Simulation summary

r²SCAN run on chalcopyrite MgSiAs2 (I-42d, #122) finished: average volume per atom = 23.4 A^3/atom
PBEsol run on MgRh2S4 (Fd-3m, #227) finished: GH = 34.08 GPa, VRH-averaged elastic modulus E = 92.56 GPa, elastic stiffness constant C11 = 140.3 GPa, elastic stiffness constant C12 = 93.02 GPa, elastic stiffness constant C44 = 43.56 GPa
r²SCAN run on Ba2CdSeO6 (Fm-3m, #225) finished: me* = 0.20 mₑ
PBEsol run on WRu2Ni3Al4 (P4mm, #99), +3% strain applied along the [110] axis finished: DOS within ~0.2 eV of EF = 0.633 states/eV per atom, uniaxial stress (tension positive) = 7.277 GPa
B3LYP run on chalcopyrite CuAlTe2, +1.5% (001) biaxial strain finished: computed min. direct gap = 2.427 eV; vs measured: unstrained CuAlTe2 (I-42d): band gap 2.06 eV
PBEsol run on In2Au4SbBi (Fmmm, #69) finished: lattice parameter along the a axis = 7.667 Å, b-axis length = 8.408 Å, c = 11.45 Å, theoretical density = 12.13 g cm⁻³, average distance from each atom to its closest neighbor = 2.828 Å
HSE06+D3 run on NOCl (Pnma, #62), under 2 GPa finished: longest center-to-vertex distance in the O coordination polyhedron = 1.113 Å, ΔV/V = -12.73 %
PBEsol+U run on UCd2P2O10 (C2/m, #12) finished: average volume per atom = 14.4 A^3/atom
rev-vdW-DF2 run on HfTi2PdNi3P4 (Pm, #6), under 2 GPa finished: DOS within ~0.4 eV of EF = 0.375 states/eV per atom
r²SCAN run on ZrNi3Ge2Si2 (Pm, #6) finished: min. Ni–1NN distance = 2.221 Å
r²SCAN run on Ag9Cu (Pmmm, #47) finished: theoretical density = 10.25 g cm⁻³, average distance from each atom to its closest neighbor = 2.818 Å
PBEsol run on MAX-phase Ta2GaC finished: formation energy per atom = -0.59 eV/atom
HSE06 run on Cu2CoS3 (Pmmn, #59) finished: DOS within ~0.4 eV of EF = 0.248 states/eV per atom
HSE06 run on RuSi (P63/mmc, #194) (remark: doubtful: the k-mesh, or the interpolation on it, may be too coarse) finished: DOS within ~0.2 eV of EF = 0.184 states/eV per atom
PBEsol run on ZnInF6 (R-3, #148), +2.4% strain applied along the [0001] axis finished: computed Eg = 0.00 eV
PBEsol run on SrPbF6 (R-3, #148) finished: formation energy per atom = -2.67 eV/atom
HSEsol run on Hf3TiBi2As2 (P3m1, #156) finished: DOS within ~0.2 eV of EF = 0.206 states/eV per atom
r²SCAN run on Ag2HgSiS2Te2 (Aem2, #39) finished: theoretical density = 5.728 g cm⁻³, average distance from each atom to its closest neighbor = 2.394 Å, lattice parameter along the a axis = 9.180 Å, b-axis length = 8.686 Å, c = 11.11 Å, average distance from the Si site to its 4 nearest neighbors = 2.333 Å
CAM-B3LYP run on Mg2HfO4 (C2/m) finished: computed min. direct gap = 8.728 eV, median energy of optical excitations = 15.23 eV
HISS run on Fe6Cu3PdNi2 (P4/mmm), -2.25% biaxial strain in the (001) plane finished: net spin moment = 1.67 Bohr magnetons per atom
r²SCAN run on Ga2Al2NSb3 (P3m1) finished: formation energy per atom = -0.01 eV/atom
MACE-MPA-0 (machine-learned potential) run on Mg2ZnAl (P21/m), P21/m order with 0% unlike pairs finished: average volume per atom = 19.1 A^3/atom
PBEsol run on RhGa (P213) finished: average volume per atom = 13.9 A^3/atom; vs measured: RhGa (Pm-3m): volume 13.55 Å³/atom (diffraction)
PBEsol run on RhNi3Cu4 (I4/mmm, #139), under 20 GPa finished: average volume per atom = 10.4 A^3/atom
HSE06 run on YLu2TaO7 (Cmcm, #63), +2.25% (001) biaxial strain, out-of-plane dimension fixed finished: computed Eg = 5.07 eV
PBEsol run on Gd2CN2O2 (P-3m1, #164), using the Ho2CN2O2 cell parameters finished: net spin moment = 2.00 Bohr magnetons per atom
HSE06 run on NpPt2Ge2 (I4/mmm, #139) (remark: not the ground state) finished: net spin moment = 0.94 Bohr magnetons per atom
PBEsol run on CaSb4 (P21/c, #14) finished: Debye temperature (elastic) = 130.5 K
MACE-MPA-0 (machine-learned potential) run on Li7Pt2 (P-31m) finished: elastic stiffness constant C44 = 7.61 GPa, Poisson's ratio (Hill) = 0.379, longitudinal sound speed in the polycrystalline material = 3.105 km/s, polycrystalline shear wave velocity = 1.373 km/s, Debye temperature (elastic) = 183.8 K
r²SCAN run on Nb3W2 (C2/m, #12) (remark: doubtful: two programs disagree under PBEsol) finished: theoretical density = 12.63 g cm⁻³
PBEsol run on D019 Fe3Ge, -1.2% (0001) biaxial strain finished: average volume per atom = 11.3 A^3/atom; vs measured: unstrained Fe3Ge (P63/mmc): volume 12.21 Å³/atom (diffraction)
HSE06 run on Cd4Mg2SeTe5 (Cm, #8) finished: computed min. direct gap = 1.912 eV